First-principles data

formula; symmetry; system; method; formation energy [eV/atom]; experiment
TaV₂Te₆; #12; -; r2SCAN+rVV10; -0.45; -
orthorhombic tritantalum pentanitride; -; -; DFT-r2SCAN; -1.27; formation enthalpy -849.8 kJ/mol (powder, high-temperature oxide melt drop solution calorimetry)
TlTaSe₃; #62; -; r2SCAN+rVV10; -0.76; -
TiCr₂; #227; -; DFT-PBEsol; -0.11; -
PuFeAl4; Pmma; -; DFT-r2SCAN; -0.36; -
TaNiB₂; #62; -; DFT-r2SCAN; -0.67; -
Li5TiP3; C2/c; -; DFT-HSE06; -0.85; -
ordered Sn₀.₅Ge₀.₅C; #122; spin-paired calculation; r2SCAN+rVV10; 0.56; -
BaSiN₂; #64; -; DFT-HSE06; -1.23; -
K₃GdBr₃Cl₃; #146; -; r2SCAN+rVV10; -2.25; -
LaAsSe₄; #2; -; rev-vdW-DF2; -0.79; -
Sr23BeHf4O32; Cm; -; r2SCAN0; -3.15; -